SrCaAsI in Pmm2, (001) plane strained biaxially by +0.5% by HSE03 → calculated electronic band gap 1.13 eV
LiInHf2O6 in R3 by PBEsol → heat of formation -2.88 eV per atom
tetragonal dimolybdenum nitride by r2SCAN → volume 12.0 Å^3/atom; vs experimental value: volume 11.76 Å³/atom (diffraction)
TaSi2C3 in P3m1, (0001) plane strained biaxially by -0.5% by PBEsol → unit-cell edge length a 3.141 angstrom, lattice constant c 8.065 angstrom, crystal density 6.581 g cm⁻³, average distance from each atom to its closest neighbor 1.925 angstrom, distance from tantalum to the closest atom in its first coordination shell 2.035 angstrom, maximum first-shell bond length around tantalum 2.154 angstrom
beta-FeSe in P4/nmm by rVV10 (remark: doubtful: the cells may be in different spin or electronic states, so their differences needn't come from the stated change) → bulk elastic modulus 42 GPa; vs experimental value: bulk modulus 31 GPa (high-resolution neutron powder diffraction)
Zn3Si2GeN6 in P31m by PET-OMat-S (machine-learned potential) → volume 11.2 Å^3/atom
CdN2 in I4/mmm by LDA (remark: doubtful) → electron effective mass m* 4.13 m_0
CdHgTe2 in P3m1 by PBE → volume 36.6 Å^3/atom
Ta5MoC6 in C2/m, +5.4% [010]/[001] shear strain by PBEsol → mean density of states in a window of roughly ±0.4 eV centred on EF 0.347 states/eV per atom, E(ε) − E(0) 22.06 meV per atom, tangential stress 12.01 GPa
spinel trihafnium tetranitride by PBE → bulk elastic modulus 214 GPa; vs experimental value: Hf3N4 (phase not stated): bulk modulus 227 GPa
α-elemental magnesium by r2SCAN → volume 22.4 Å^3/atom; vs experimental value: volume 23.79 Å³/atom (diffraction)
D03 triiron aluminide by WC → total magnetic moment per atom 1.47 μB/atom; vs experimental value: saturation moment per atom 1.3 μB
rock-salt sodium bromide in Fm-3m, P = 4.5 GPa by LDA+SOC → harmonic mean of the directional hole effective masses 0.766 m_0
rock-salt lanthanum monophosphide in Fm-3m by PET-OMAD-S (machine-learned potential) → bulk elastic modulus 68 GPa; vs experimental value: bulk modulus 67 GPa
monoclinic HfO2 in P21/c by PBEsol → unit-cell edge length a 5.078 angstrom, b 5.157 angstrom, lattice constant c 5.246 angstrom, crystal density 10.32 g cm⁻³, average distance from each atom to its closest neighbor 2.065 angstrom, angle between the a and c axes of the conventional cell 99.64 deg; vs experimental value: a = 5.117, b = 5.175, c = 5.291 Å (on the paper's own axes), density 10.3 g/cm³ (monoclinic, powder)
PbSrHf2O6 in Pmm2 by MACE-MPA-0+D3(BJ) (machine-learned potential) → heat of formation -3.20 eV per atom